Task: estimate the DFT-r2SCAN result for Nb$_{2}$MoO$_{6}$ (P2$_{1}$/m, monoclinic).
Answer: density 6.19 g/cm³, energy above competing phases 15 meV/atom and cohesive energy 6.53 eV/atom

Task: estimate the r²SCAN+U+rVV10 result for MnF$_{6}$ (P$\bar{1}$, triclinic).
Answer: density 3.35 g/cm³ and energy above competing phases 136 meV/atom

Task: estimate the r²SCAN+rVV10 result for a (211)-oriented Sc$_{4}$C$_{3}$ surface (I$\bar{4}$3d, cubic) (remark: may be polar).
Answer: surface energy 2.17 J/m²

Task: estimate the r²SCAN+U result for CuFeInO4 (P21/m).
Answer: net moment 0.00 μB per atom

Q: What does DFT-r2SCAN give for BeSiN$_{2}$ (P3m1, trigonal)?
A: The net moment is 0.00 μB per atom.

Q: What does DFT-r2SCAN give for ZnGa$_{2}$SnN$_{4}$ (Pc, monoclinic)?
A: The density is 6.37 g/cm³, the energy above competing phases is 5 meV/atom and the cohesive energy is 4.06 eV/atom.

Q: What does DFT-r2SCAN give for Ba$_{2}$AgTaO$_{5}$ (Cmmm, orthorhombic)?
A: The volume is 16.2 Å³ per atom.

Task: estimate the DFT-HSE06 result for HgMnS2 (R3m).
Answer: theoretical least direct gap 1.63 eV

Q: What does r²SCAN+rVV10 give for K$_{2}$BaTe$_{2}$ (P4/nmm, tetragonal)?
A: The theoretical least direct gap is 2.24 eV.

Q: What does r²SCAN+U give for Cs3FeI3Br2F (Pc)?
A: The largest atomic moment is 3.69 μB, the magnetisation is 0.00 T and the lead of parallel spins over the best other order is -9.7 meV per magnetic atom.

Q: What does DFT-r2SCAN give for Zn3AlCrN4 (P1) (remark: the magnetic order is undecided)?
A: The net moment is 0.11 μB per atom.

Task: estimate the r²SCAN+U result for DyNiPtO4 (P21/c).
Answer: density 9.96 g/cm³, energy above competing phases 107 meV/atom and states at Fermi level 0.29 per eV per atom

Task: estimate the r²SCAN+rVV10 result for LaCO (C2/m, monoclinic).
Answer: energy of formation -2.15 eV per atom
In the lab, it shows a formation enthalpy of -1339 kJ/mol for La2O2C2, or -2.313 eV/atom (CO equilibrium pressure over La2O3 + C).

Task: estimate the DFT-r2SCAN result for CaMnZnP$_{2}$ (P2/m, monoclinic).
Answer: energy of formation -0.92 eV per atom

Q: What does PBEsol+DMFT at 600 K with a fixed double counting give for TiTe$_{3}$ (P2$_{1}$/m, monoclinic)?
A: The magnetic ions' share of the states at the poorer edge of the gap by DMFT, taken as 0 if there is no gap or a wide band sets it is 0.00 %.

Q: What does DFT-r2SCAN give for Sc$_{3}$Ge (Cmcm, orthorhombic)?
A: The net moment is 0.00 μB per atom.

Q: What does DFT-r2SCAN give for GaTiN$_{2}$ (Amm2, orthorhombic)?
A: The density is 5.78 g/cm³, the energy above competing phases is 68 meV/atom, the cohesive energy is 5.51 eV/atom and the states at Fermi level is 0.21 per eV per atom.

Task: estimate the DFT-r2SCAN result for Zr$_{2}$W$_{2}$Mn$_{3}$ (P6/mmm, hexagonal).
Answer: largest atomic moment 2.99 μB, magnetisation 0.00 T, size of the spin polarisation at Fermi level 0.00 % and lead of parallel spins over the best other order -150 meV per magnetic atom

Q: What does DFT-r2SCAN give for BaSiBi (P1)?
A: The density is 5.49 g/cm³, the energy above competing phases is 175 meV/atom, the cohesive energy is 3.55 eV/atom and the states at Fermi level is 0.13 per eV per atom.

Q: What does r²SCAN+rVV10 give for MgCdS$_{2}$ (Pna2$_{1}$, orthorhombic)?
A: The density is 3.52 g/cm³, the energy above competing phases is 25 meV/atom and the cohesive energy is 3.54 eV/atom.

Task: estimate the r²SCAN+rVV10 result for AlWO$_{5}$ (P$\bar{4}$2$_{1}$m, tetragonal).
Answer: density 6.03 g/cm³, energy above competing phases 108 meV/atom, cohesive energy 6.20 eV/atom and states at Fermi level 0.21 per eV per atom

Q: What does DFT-r2SCAN give for W$_{2}$NiC$_{2}$ (Pmm2, orthorhombic)?
A: The energy of formation is -0.10 eV per atom.

Q: What does DFT-r2SCAN give for CoRhPt (I4mm, tetragonal)?
A: The density is 14.56 g/cm³, the cohesive energy is 5.35 eV/atom and the states at Fermi level is 0.638 per eV per atom.

Task: estimate the DFT-r2SCAN result for GdLuY2RuBr5 (P42/nnm).
Answer: density 5.67 g/cm³, energy above competing phases -2 meV/atom and cohesive energy 4.56 eV/atom